Simulation summary

| Compound | Symmetry | Case | Functional | Calculated band gap [eV] | measured |
|---|---|---|---|---|---|
| ZnPS$_3$ | No. 2 | - | HSE06+D3 | 4.0 | ZnPS3 (C2/m): band gap 3.4 eV |
| Mn4FeNi5 | C2/m | (110) surface, 7.7 Å film | r2SCAN | 0.0 | - |
| Y2Pt2In3 | C2/m | (100) surface, 9.5 Å film | HISS+SOC | 0.0 | - |
| InSeO3F | P-1 | (001) surface, 19.6 Å film | sX-LDA | 4.2 | - |
| YNb$_2$Ru$_3$ | No. 123 | - | HSE12 | 0.0 | - |
| CaMnFeSi$_2$ | No. 119 | (100) surface, 5.8 Å thick film | HISS | 0.0 | - |
| TiNb$_3$C$_2$As$_2$ | No. 156 | (11-20) surface, 6.5 Å thick film | PBEsol | 0.0 | - |
| Fr$_2$PtH$_2$ | No. 139 | (100) surface, 6.6 Å thick film | HISS | 0.0 | - |
| Ru3CoNiAl5 | P4mm | (110) surface, 8.3 Å film | r2SCAN | 0.0 | - |
| BaMg$_2$PNO$_8$ | No. 143 | - | LDA | 4.3 | - |
| Ag$_{16}$SiGe | No. 12 | - | optB88-vdW | 0.0 | - |
| CdI2-type silicon disulfide | - | - | r²SCAN+rVV10 | 1.7 | - |
| BaY$_2$O$_2$ | No. 139 | - | HSE06 | 0.0 | - |
| ZrS$_2$ (zirconium disulfide) | No. 227 | - | LDA (VWN) | 0.4 | ZrS2 (P-3m1): band gap 1.68 eV (n-type) |
| Y$_2$Pd$_2$Cu$_3$ | No. 12 | - | r2SCAN | 0.0 | - |
| Hf3AlP | Cmcm | - | PBEsol | 0.0 | - |
| Cd$_2$SiGePAs$_3$ | No. 1 | - | evGW@r²SCAN | 1.3 | - |
| HCdOF | - | (010) film, about 11 Å thick (on the ordered crystal's own axes) | r2SCAN | 2.8 | - |
| Cd3S2Se | Cc | (010) surface, 7.3 Å film | HSEsol | 2.4 | - |
| Cd$_4$S$_3$Se | No. 8 | - | evGW@r²SCAN | 2.1 | - |
| Ca5Zn4Ga | P4/mmm | (110) surface, 10.2 Å film | N12 | 0.0 | - |
| cubic calcium hexafluorozirconate | No. 225 | (001) surface, 12.8 Å thick film | HSE06 | 8.9 | - |
| Ru3Ir8 | C2/m | - | PBEsol | 0.0 | - |
| Ti$_2$TaNbC$_4$ | No. 99 | (110) surface, 8.8 Å thick film | HSE06 | 0.0 | - |